Simulation summary

## BaPt2Sn2 (P21/m)
r2SCAN meta-GGA results
electronic density of states N(EF) with SO coupling: 0.43 per eV per atom

## monoclinic Ag5TeO4 (C2/m, #12)
r2SCAN meta-GGA results
number of 2p electrons per oxygen atom in filled states: 4.9
oxygen 2p band centre (filled states only, Fermi level at zero): -4.56 eV

## hexagonal Zr2Fe3Rh (P63/mmc, #194)
r2SCAN meta-GGA results
reflectance (λ = 450 nm): 60 %
reflectance (λ = 550 nm): 60 %
reflectance (λ = 633 nm): 61 %
reflectance (λ = 650 nm): 61 %

## monoclinic C14H8Br2S2 (C2/c, #15)
r2SCAN+rVV10 results
hole mass parallel to the c-axis: 1.6 m_e
mh* (∥ b): 4.1 m_e
hole effective mass perpendicular to the bc plane: 7.5 m_e

## Sn2Nb2O7 pyrochlore
r2SCAN meta-GGA results
r2SCAN Eg w/o SOC: 1.03 eV
experiment: band gap = 2.22 eV (pyrochlore, cubic, powder, UV-vis diffuse reflectance)

## Er2Ni21B6 (Fm-3m)
r2SCAN meta-GGA results
B: 221 GPa

## orthorhombic GeAsTe2 (Pmmm, #47)
r2SCAN+rVV10 results
avg. Bader vol. (Ge): 19.9 Å³
avg. Bader vol. (As): 22.6 Å³
avg. Bader vol. (Te): 30.0 Å³

## monoclinic VTeSe4 (C2/m, #12)
r2SCAN+rVV10 results
V–Se nearest-neighbor distance: 2.55 Å
Te–Se nearest-neighbor distance: 2.73 Å